Calculations on Br₄CMg₄ (I4/mmm) (at 1.5 gigapascals) with r2SCAN yield a volume of 19.4 Å³ per atom. Calculations on CuRh₃ (Pmmm) (at the lattice parameters of Pt₃Cu) with PBE yield a mean distance to the nearest neighbour of 2.736 Å and a mean distance from the Rh site to its 12 nearest neighbours of 2.757 Å. Calculations on O₆PbSrTiZr (F-43m) with HSE06 yield a calculated smallest direct gap of 4.019 eV. With MACE-MPA-0 (machine-learned potential), we obtain for AgF₂Li (R-3m) (uniaxial strain ε = -2% along [1-100]) a volume of 12.5 Å³ per atom. As measured, BaTiO3 (Pm-3m) has a volume of 13.61 Å³/atom (diffraction). Calculations on cubic barium metatitanate with PBE yield a volume of 13.1 Å³ per atom. Calculations on InGaAlP3 (Cm) with LDA (remark: doubtful) yield a mean electron effective mass of 0.34 electron masses. With vdW-DF-C09, we obtain for Ag₃Al₄Au₃La₂ (Amm2) a calculated band gap of 0.00 eV. Calculations on a nanosheet of ordered MoTe₁.₅S₀.₅ (under an in-plane biaxial strain of +2.4%) with PBEsol (remark: doubtful) yield an ionization potential of 4.80 eV. With r²SCAN+SOC, we obtain for TaNb3N4 (R-3m) a density of states within about 0.2 eV of the Fermi level of 0.437 states/eV per atom. With MACE-MPA-0 (machine-learned potential), we obtain for Ru₅Ta₃W₂ (P2/m) (under biaxial strain of +2% in the (001) plane) an energy relative to the unstrained cell of 16.60 meV/atom and a mean in-plane stress, positive in tension of 8.146 GPa. With PET-OMAD-S (machine-learned potential), we obtain for Ge₂PbSn (P3m1) a volume of 30.1 Å³ per atom. As measured, Si3N4 (cubic spinel, Fd-3m) has a band gap of 4.8 eV (powder, soft X-ray absorption and emission spectroscopy). Calculations on β-trisilicon tetranitride (P63 before optimization) with HSE06@PBE yield a calculated smallest direct gap of 6.032 eV. With r2SCAN, we obtain for Cd₄Hg₂SSe₅ (P3m1) a volume of 28.6 Å³ per atom. With PW91, we obtain for Hf2Zr3O10 (I4/mmm) (remark: doubtful: it includes the strain energy of another functional's geometry) a formation energy of -3.49 eV per atom. With optB88-vdW, we obtain for rubidium bromide (RbBr) (Pm-3m) (under biaxial strain of +1% in the (001) plane) an energy relative to the unstrained cell of 0.980 meV/atom and a mean in-plane stress, positive in tension of 0.439 GPa. Calculations on CoNiGeSi (Pmc21) (-4.5% uniaxial strain along [100]) with r2SCAN yield a density of states within about 0.2 eV of the Fermi level of 0.341 states/eV per atom. Calculations on Au₅Cl₄H (I4/mmm) with r²SCAN+D3(BJ) yield a lowest optical phonon at the zone centre (negative if imaginary) of -476.1 cm⁻¹. Calculations on InPtTl (F-43m) with PET-OMAD-S (machine-learned potential) yield a formation energy of -0.23 eV per atom. With PET-OMat-S (machine-learned potential), we obtain for GaIn₂Sb₃ (Imm2) (uniaxial strain ε = +3.6% along [100]) (remark: without LO-TO splitting) a highest zone-center phonon frequency of 190 cm⁻¹. Experiment gives unstrained MgSiN2 (wurtzite-type superstructure, orthorhombic, Pna21) a band gap of 5.6 eV (powder, X-ray absorption and emission spectroscopy). Calculations on orthorhombic magnesium silicon nitride (uniaxial strain ε = +1.2% along [010]) with PBEsol yield a calculated band gap of 4.00 eV. With PBE+U, we obtain for LaMnO₆Te (Cc) a largest spin moment on one atom of 3.860 μB. Calculations on Ag₃AuSn₄ (C2/m) with PET-OMat-S (machine-learned potential) (remark: doubtful: it relaxed to a cell whose proportions differ from the given one's by over 8%; without LO-TO splitting) yield a highest zone-center phonon frequency of 171 cm⁻¹. With r²SCAN+D4, we obtain for Mg2CdO3 (C2/m) a calculated smallest direct gap of 3.002 eV. With HSE06@PBE, we obtain for a nanosheet of molybdenum(IV) selenide (MoSe₂) an electron affinity of 3.54 eV.